First-principles data

r²SCAN+U gives LiMnWCl6 (P312, no. 149) (remark: the magnetic order is undecided) a lead of parallel spins over the best other order of -8 meV per magnetic atom. DFT-r2SCAN gives Cu3Mo2Cl9 (Cm, no. 8) a formation energy of -0.91 eV per atom. a learned potential, at 300 K with vibrations, on a structure that the potential relaxed and DFT didn't predicts that AuScO2 (R-3m, no. 166) has a volume at 300 K with vibrations by a learned potential of 13.71 Å³ per atom. Measurements on NaGdS2 (R-3m) find a volume of 23.11 Å³/atom (304 K, diffraction). DFT-HSE06 gives NaGdS2 (R-3m, no. 166) a volume of 23.4 Å³ per atom. r²SCAN+rVV10 gives BaSm2Te4 (Pnma, no. 62) a formation energy of -1.85 eV per atom. DFT-r2SCAN gives Li2NiH4 (I4/mmm) a volume of 7.4 Å³ per atom. DFT-r2SCAN gives Nb2MoRh (P4_2/mmc, no. 131) a volume of 16.4 Å³ per atom. r²SCAN+rVV10 with independent particles and G0W0's gap, where absorption reaches 1 per μm gives Rb5NaSe3 (Amm2) (gap: G0W0, wavelength: 589, thickness: 500) a photon energy at which absorption reaches 1 per μm of 3.71 eV. DFT-r2SCAN predicts that CoTiVS4 (Cm) has a formation energy of -1.19 eV per atom. r²SCAN+rVV10 predicts that RuIrF6 (R-3, no. 148) has a calculated least direct gap of 0.77 eV. DFT-r2SCAN gives Th2Ti2Fe15 (R-3m, no. 166) a net magnetic moment of 1.73 μB per atom. DFT-PBE gives LiCo2SnO6 (C2/m, no. 12) a density of 4.73 g/cm³, an energy above competing phases of 103 meV/atom, a cohesive energy of 4.63 eV/atom and a states at Fermi level of 0.53 per eV per atom. DFT-r2SCAN predicts that CsPdSn (I-42m) has a net magnetic moment of 0.00 μB per atom. r²SCAN+rVV10 predicts that MnNbS3 (R32, no. 155) has a formation energy of -1.07 eV per atom. r²SCAN+U predicts that Li3FeO4 (P2/c, no. 13) has a density of 3.57 g/cm³. DFT-r2SCAN gives RbMnSe2 (I-4m2, no. 119) a volume of 28.4 Å³ per atom. DFT-r2SCAN predicts that Ca2EuP2 (P-3m1, no. 164) has a calculated least direct gap of 0.11 eV. DFT-r2SCAN predicts that Pr2Ru2I (P6_3/mmc, no. 194) (remark: 4f levels left out) has a calculated band gap of 0.00 eV. r²SCAN+D4 predicts that (SF3)(SOF2)(SO3F) (P1, no. 1) has a density of 2.40 g/cm³. When LiGaO2 (Pna21) is measured, the band gap is 5.6 eV (powder, optical band gap). DFT-r2SCAN predicts that LiGaO2 (I-42d) has a calculated band gap of 3.96 eV. DFT-HSE06 predicts that BaTa2Se4 (Cmm2) has a calculated least direct gap of 0.97 eV. LAK gives SrMg5P4 (I-4m2, no. 119) a density of 2.48 g/cm³ and an energy above competing phases of 123 meV/atom. DFT-PBE gives Ti3B2N2 (R-3m) a bulk modulus of 265 GPa. Measurements on CdAs2 (I4122) find a size of the birefringence of 0.36 (at 1300 nm, optically positive, infrared dispersion of the refractive indices). r²SCAN+rVV10 with independent particles and HSE06's gap, at long wavelengths gives CdAs2 (Pna2_1, no. 33) (gap: HSE06, wavelength: 589, thickness: 500) a long-wave refractive index by independent particles of 3.18 and a long-wave birefringence by independent particles of 0.094.